Computed values

| Formula | Space group | System | Functional | Remark | Calculated least direct gap [eV] | experiment |
|---|---|---|---|---|---|---|
| barium boride (BaB6) | Pm-3m, No. 221 | - | r2SCAN0 | - | 1.12 | - |
| TlHgCl3 | Pnma, No. 62 | geometry: r2SCAN-rVV10 | PBEsol-1/2 | - | 3.50 | band gap 2.74 eV (single crystal, 292 K, optical absorption edge) |
| tetragonal germanium(IV) oxide | - | - | PBE+D3 | - | 1.41 | band gap 4.68 eV (rutile, 10 K, optical absorption) |
| Gd4GaSbS9 | Aea2, No. 41 | - | PBEsol | - | 1.59 | band gap 2.41 eV (orthorhombic) |
| double perovskite Sr2CaWO6 | P21/c, No. 14 | structure from r2SCAN relaxation | B3LYP | - | 5.02 | optical gap 3.6 eV (at room temperature, from the onset of optical absorption) |
| tetragonal iron monoselenide | - | - | HSEsol | - | 1.61 | - |
| CsYCdSe3 | Cmcm, No. 63 | - | vdW-DF-cx | - | 2.10 | optical gap 2.54 eV (for light along the 11.1 Å axis, at an unstated temperature, by optical absorption, on a single crystal) |
| NaCl-type potassium iodide | - | geometry: r2SCAN-rVV10 | evGW0 | - | 6.87 | optical gap 5.8 eV (lowest absorption peak) |
| cubic double perovskite barium magnesium tungstate | - | - | BEEF-vdW | - | 2.98 | - |
| Ba2SmInTe5 | Cmc21, No. 36 | - | B3LYP | 4f levels left out | 1.78 | - |
| tetragonal thallium monosulfide | I4/mcm, No. 140 | geometry: r2SCAN-rVV10 | GLLB-SC | - | 1.63 | TlS (TlS II, α-NaFeO2 type, R-3m): optical gap 1.0 eV (298 K, high-pressure phase retained at ambient pressure, uncertainty 0.1 eV, optical absorption) |
| LiGaO2 | Pna21 | on the r2SCAN structure | r2SCANh | - | 4.85 | band gap 5.6 eV (powder, optical band gap) |